crystal & symmetry & case & functional & remark & result & measured \\
\hline
Ta-Cu compound Ta3Cu & P4/mmm & - & r²SCAN & - & unit-cell parameter a 3.295 Å; lattice parameter c 6.071 Å; density ρ 15.28 g/cm³; average distance from each atom to its closest neighbor 2.766 Å & - \\
cobalt aluminum silicide Co2AlSi2 & P-3m1 & +1.5% biaxial strain parallel to (10-10), zero out-of-plane strain & HSE & - & mean density of states in a window of roughly ±0.2 eV centred on EF 0.224 states/eV per atom; E_strained − E_unstrained 8.413 meV/atom; mean in-plane normal stress in the tension-positive convention 7.274 GPa & - \\
tin monosulfide (SnS) & Pnma & +1.2% uniaxial deformation along [001] & MS0 & - & volume per atom 25.2 A^3/atom & unstrained SnS (Pnma): volume 24.54 Å³/atom (diffraction) \\
Rb2PtSe2 & Immm & - & B3LYP & without LO-TO splitting & maximum zone-center phonon frequency (no LO-TO splitting) 204 cm^-1 & - \\
La2Cu2GeAl & P-6m2 & - & HSEsol & - & theoretical band gap 0.00 eV & - \\
Cs3H2F & Immm & - & GGA-PBEsol & doubtful & me* 0.77 m_0 & - \\
CaFeO3 & Pm-3m & on the lattice of BaFeO3 & HSE & - & theoretical band gap 0.00 eV & - \\
infinite-layer CuCaO2 & - & ε_biax = +3% in the (100) plane & SOGGA & - & lowest zone-center optical phonon frequency (negative if imaginary) -37.62 cm^-1 & - \\